CHGNet 0.3.0 (machine-learned potential) predicts that rutile magnesium difluoride (biaxial ε∥ = -3%, (001) plane) (remark: without LO-TO splitting) has a highest-frequency Γ mode without LO–TO splitting of 478 1/cm. When unstrained MgF2 (rutile, P42/mnm) is measured, the highest zone-centre phonon is 511.2 cm⁻¹ (single crystal, 300 K, Raman spectroscopy).

MACE-MPA-0 (machine-learned potential) gives AgMgPS2O2 (C2) (remark: without LO-TO splitting) a highest-frequency Γ mode without LO–TO splitting of 989 1/cm.

MACE-MPA-0 (machine-learned potential) predicts that Ti4GaC2Se (P-6m2) (remark: without LO-TO splitting) has a highest-frequency Γ mode without LO–TO splitting of 506 1/cm.

DFT-PBEsol predicts that Cr8Pt (I4/mmm) (remark: without LO-TO splitting) has a highest-frequency Γ mode without LO–TO splitting of 382 1/cm.

PET-OMat-S (machine-learned potential) predicts that BiV2F9 (P321) (remark: doubtful: it relaxed to a cell whose proportions differ from the given one's by over 8%; without LO-TO splitting) has a highest-frequency Γ mode without LO–TO splitting of 613 1/cm.

PET-OMat-S (machine-learned potential) gives NbV2Sn6 (C222) (remark: without LO-TO splitting) a highest-frequency Γ mode without LO–TO splitting of 204 1/cm.

SevenNet-0 (machine-learned potential) gives Mg2ScSbO6 (R3) (remark: without LO-TO splitting) a highest-frequency Γ mode without LO–TO splitting of 681 1/cm.

PET-MAD-S 1.6+D3(BJ) (machine-learned potential) predicts that CS2 (P42/mnm) (at 4.5 GPa) (remark: without LO-TO splitting) has a highest-frequency Γ mode without LO–TO splitting of 1538 1/cm. When CS2 (Cmce) at ambient pressure is measured, the highest zone-centre phonon is 1530 cm⁻¹ (ATR infrared).

SevenNet-0 (machine-learned potential) gives Mn2Mo (P63/mmc) (remark: without LO-TO splitting) a highest-frequency Γ mode without LO–TO splitting of 296 1/cm.

PET-OMat-S (machine-learned potential) predicts that Pb4ZnSe2Te3 (I4mm) (remark: without LO-TO splitting) has a highest-frequency Γ mode without LO–TO splitting of 159 1/cm.

SevenNet-l3i5+D3(BJ) (machine-learned potential) predicts that CCl3F3Si (C2/m) (pressurized to 2 GPa) (remark: without LO-TO splitting) has a highest-frequency Γ mode without LO–TO splitting of 1134 1/cm.

DFT-PBEsol gives Lu4BiSbS4 (P4/mmm) (remark: without LO-TO splitting) a highest-frequency Γ mode without LO–TO splitting of 340 1/cm.